| formula | space group | system | functional | remark | result | expt. |
|---|---|---|---|---|---|---|
| PuS | P6₃/mmc, No. 194 | started as wurtzite | SevenNet-0 (machine-learned potential) | - | energy relative to the Pm3̄m phase 62.39 meV atom⁻¹ | - |
| FeBaSbO₆ | P312, No. 149 | spins ferromagnetic | LDA | - | largest local spin magnetic moment μ_spin 2.351 μB | - |
| PbAg2IrF8 | P2/m | - | r2SCAN | - | Pb-site bond length averaged over the 8 nearest neighbours 2.573 Å | - |
| Ga₆Pd | P4/mmm, No. 123 | - | LDA+SOC | - | volume per atom 17.1 Å³/atom | - |
| Cu₂AgMn | R3̄m, No. 166 | at 5 GPa | r2SCAN | - | volume per atom 13.4 Å³/atom | - |
| NbW3S2Se6 | P-6m2 | - | GFN1-xTB (tight binding) | - | near-Fermi-level density of states (DOS, window half-width ≈ 0.4 eV) 0.298 states/eV per atom | - |
| cubic BaFeO3 | Pm-3m | -1.2% uniaxial strain along [111] | PBEsol | - | near-Fermi-level density of states (DOS, window half-width ≈ 0.2 eV) 0.230 states/eV per atom; spin polarization near the Fermi level -22.19 %; largest local spin magnetic moment μ_spin 2.826 μB; strain energy 1.784 meV atom⁻¹; uniaxial stress σ (positive in tension) -3.571 GPa | - |
| AgNaO₂ | Cmcm, No. 63 | - | PBEsol | - | CBM effective mass 0.72 mₑ | - |
| Pd₃NiFe₁₂ | Pm3̄m, No. 221 | - | AM05 | - | magnetization M 2.20 μB per atom | - |
| TiGdO₃ | P6₃/mmc, No. 194 | - | LDA | - | magnetization M 1.36 μB per atom | TiGdO3 (phase not stated): saturation moment per atom = 1.2 μB (4.2 K, saturation at 6.0 T, magnetization) |
| SnNiCr | F4̄3m, No. 216 | - | LDA | not the ground state | magnetization M 0.67 μB per atom | - |
| TiHf₃S₄Se₄ | P3̄m1, No. 164 | +0.5% biaxial strain in the (0001) plane | rev-vdW-DF2 | - | near-Fermi-level density of states (DOS, window half-width ≈ 0.4 eV) 0.192 states/eV per atom; strain energy 0.406 meV atom⁻¹; ⟨σ∥⟩ (tension positive) 0.716 GPa | - |
| SnMgTe₂ | P4/nmm, No. 129 | - | PET-OMAD-S (machine-learned potential) | - | bulk modulus B0 46 GPa | - |
| W2CoNi2Si4 | P3m1 | - | SCAN | - | near-Fermi-level density of states (DOS, window half-width ≈ 0.2 eV) 0.286 states/eV per atom | - |
| Sb₄S₃ | R3̄m, No. 166 | -1% biaxial strain in the (0001) plane | BEEF-vdW | - | strain energy 1.081 meV atom⁻¹; ⟨σ∥⟩ (tension positive) -0.608 GPa | - |
| GaAl₃Ag₄Te₈ | Cm, No. 8 | -4.5% uniaxial strain along [001], other dimensions held | r2SCAN | - | near-Fermi-level density of states (DOS, window half-width ≈ 0.4 eV) 0.069 states/eV per atom; strain energy 14.53 meV atom⁻¹; uniaxial stress σ (positive in tension) -3.388 GPa | - |
| Fe₄PdPt₃ | P4mm, No. 99 | - | PBEsol+SOC | - | near-Fermi-level density of states (DOS, window half-width ≈ 0.2 eV) 0.790 states/eV per atom; largest local spin magnetic moment μ_spin 2.842 μB; magnitude of the largest atomic orbital magnetic moment 0.069 μB | - |
| β-WSi₂ | - | +2% uniaxial strain along [0001] | HSE06 | - | theoretical bandgap 0.58 eV | WSi2 (hexagonal, P6222): band gap = 0.4 eV (film, thermal gap from intrinsic region above 800 K, metastable phase, sheet resistivity vs temperature) |
| GaNb₄C₂P | P6̄m2, No. 187 | at 3 GPa | r2SCAN | - | unit-cell parameter a 3.222 Å; lattice constant c 12.35 Å; crystal density 7.424 g/cm³; mean nearest-neighbour (NN) spacing 2.312 Å | - |
| ZnTi₂N MAX phase | - | +1% biaxial strain in the (0001) plane | r2SCAN | - | unit-cell parameter a 3.039 Å; lattice constant c 13.25 Å; crystal density 5.489 g/cm³; mean nearest-neighbour (NN) spacing 2.263 Å; shortest N nearest-neighbour distance 2.081 Å; d_max from N to its first coordination shell 2.081 Å | - |
| Al₃RuHf₂ | P6₃/mmc, No. 194 | - | HSE06 | - | E_form -0.68 eV per atom | - |
| SiGeS₄ | I4̄, No. 82 | -1% biaxial strain in the (100) plane | HSE06 | doubtful | harmonic mean of the directional hole effective masses 1.166 mₑ | - |
| Ga₃In₄P₆Sb | R3m, No. 160 | - | SevenNet-l3i5 (machine-learned potential) | - | elastic tensor component C44 32.16 GPa; VRH Poisson's ratio 0.258; HV (empirical estimate) 5.233 GPa; isotropic aggregate VP 4.814 km/s; transverse elastic wave velocity in the polycrystal 2.748 km/s; Debye temperature (elastic) 310.0 K | - |
| Pd5AuBi | P4/mmm | - | r2SCAN | - | near-Fermi-level density of states (DOS, window half-width ≈ 0.2 eV) 0.605 states/eV per atom; Voigt–Reuss–Hill shear modulus 36.22 GPa; Hill Young's modulus EH 100.2 GPa; elastic tensor component C11 168.0 GPa; elastic tensor component C12 121.7 GPa; elastic tensor component C13 132.9 GPa | - |
| cubic Hf₃N₄ | I4̄3d, No. 220 | -1.5% biaxial strain in the (110) plane | GW (G₀W₀@PBEsol) | - | theoretical bandgap 1.63 eV | unstrained Hf3N4 (cubic Th3P4 type, I-43d): band gap = 1.8 eV (nearly direct; spectroscopy combined with theory, soft X-ray spectroscopy) |
| CuSb | P2₁/m, No. 11 | at 2 GPa | HSE06 | - | theoretical bandgap 0.00 eV | - |
| Ti5Mo4 | P-3m1 | - | PBEsol | - | theoretical bandgap 0.00 eV | - |
| TiZrSc₆O₂ | Cm, No. 8 | - | MACE-MPA-0 (machine-learned potential) | - | volume per atom 18.6 Å³/atom | - |
| Ni2PtAl3 | P3m1 | +0.5% biaxial strain in the (10-10) plane | HSE06 | - | volume per atom 13.5 Å³/atom | - |
| AlCu₂Ti | P4/mmm, No. 123 | - | rMS-RPBEl | - | volume per atom 13.7 Å³/atom | AlCu2Ti (Fm-3m): volume = 13.66 Å³/atom (diffraction) |
| TePCl | P3m1, No. 156 | - | GLLB-SC | - | theoretical bandgap 1.78 eV | - |
| TiZrSrBaO₆ | F4̄3m, No. 216 | +4.5% uniaxial strain along [001], other dimensions held | rev-vdW-DF2 | - | strain energy 22.88 meV atom⁻¹; uniaxial stress σ (positive in tension) 10.96 GPa | - |